First-principles data

HSE06@PBE gives Pb2ZrSnO6 (space group Amm2) a calculated bandgap of 3.39 eV.
PBE+U gives FeSnVO6 (space group P42nm) a volume per atom of 11.2 Å^3/atom.
PBEsol gives TaAlW5Mo (space group R3m) a N(E) within ~0.2 eV of E_F of 0.653 states/eV per atom.
RPBE predicts that TaNb3C4 (space group Cmmm) has a N(E) within ~0.2 eV of E_F of 0.346 states/eV per atom.
PBEsol gives Cd2SSe (space group P-4m2) (+1.5% biaxial strain in the (001) plane) an ε_⊥ (normal to the (001) plane) of -2.239 %.
HSE06@PBE gives Zn4S3O (space group Cm) (+1.2% biaxial strain in the (010) plane) a calculated minimum direct band gap of 1.738 eV.
In the lab, ZnGeN2 (Pna21) shows a band gap of 3.3 eV (approximate value). PBE0@PBE gives zinc germanium dinitride (ZnGeN2) (space group P21/c) a calculated minimum direct band gap of 3.470 eV.
PBE predicts that Sr2FeOsO6 (space group P4/mmm) (P4/mmm order with 33% unlike pairs) (remark: doubtful: the reference from which the result counts may be unsound) has an energy relative to the Fm-3m ordering of -105.3 meV/atom.
PBEsol gives Zr2NbN3 (space group P-3m1) a N(E) within ~0.2 eV of E_F of 0.359 states/eV per atom.
MACE-MPA-0 (machine-learned potential) gives MnHg2Ga2 (space group Fmmm) (remark: not the ground state) a min. optical phonon freq. at Γ (imag. as negative) of 34.57 cm⁻¹.
Measurements on VRh2Sn (I4/mmm) find a volume of 15.04 Å³/atom (diffraction). PET-OMat-S (machine-learned potential) gives VRh2Sn (space group I4/mmm) a volume per atom of 15.4 Å^3/atom.
GFN1-xTB (tight binding) predicts that SiGe (space group Ama2) (-0.8% uniaxial strain along [100]) has a volume per atom of 23.0 Å^3/atom.
PBE gives Rb2SnPbI6 (space group P4/mmm) a calculated minimum direct band gap of 0.671 eV.
PBE predicts that WNbVSi6 (space group P2) (-2.4% uniaxial strain along [001], other dimensions held) has a mean NN distance of 2.509 Å, a distance from niobium to the closest atom in its first coordination shell of 2.574 Å and a longest Nb bond length in the first coordination shell of 2.697 Å.
GFN1-xTB (tight binding) predicts that SnGe (space group Imm2) (+1% uniaxial strain along [010]) has a ΔE vs. the undeformed cell of 0.416 meV/atom and a uniaxial tensile stress (negative in compression) of 0.565 GPa.
revPBE predicts that K2NiF4-type Sr2CrO4 has a magnetic moment per atom of 0.29 Bohr magnetons per atom.
PBEsol gives Sc2Ru2AsP (space group P-6) a N(E) within ~0.4 eV of E_F of 0.394 states/eV per atom.
PBE+U predicts that Cr2Sb2Ga2O9 (space group Pbam) has an a of 8.170 Å, a cell parameter along the b axis of 8.257 Å and a c of 5.977 Å.
HSEsol predicts that GaAlPSb (space group Pmm2) (on the lattice of GaAlAsSb) (remark: doubtful: the step to a band edge, which was taken from another method's bands, may not hold here) has a calculated minimum direct band gap of 0.917 eV.
PET-OMat-S+D3(BJ) (machine-learned potential) predicts that Ta3NbSe16I2 (space group F222) (+2% uniaxial strain along [001]) has a ΔE vs. the undeformed cell of 1.654 meV/atom and a uniaxial tensile stress (negative in compression) of 0.987 GPa.
PBE gives a 2D sheet of GeBiSbS4 a mean NN distance of 2.554 Å, a thickness between the outermost atoms of 9.775 Å, an a of 3.938 Å, a cell parameter along the b axis of 7.169 Å and a mean first-shell distance ⟨R⟩ for the S site of 2.849 Å.
LDA predicts that ZrReS3Te (space group P3m1) (+2.4% biaxial strain in the (0001) plane) has a N(E) within ~0.2 eV of E_F of 0.736 states/eV per atom.
SCAN gives ScAlN2 (space group P4/mmm) (+1.5% shear strain between [100] and [001]) an orientationally averaged effective hole mass (harmonic average) of 0.345 m₀, a ΔE vs. the undeformed cell of 1.577 meV/atom and a shear stress σ_s of 3.372 GPa.
In experiments on unstrained HfSiO4 (amorphous), the band gap is 6.0 eV. GW (G0W0 from LDA) gives hafnium(IV) silicate (HfSiO4) (space group F-43m) (-1% biaxial strain in the (001) plane) a calculated bandgap of 7.31 eV.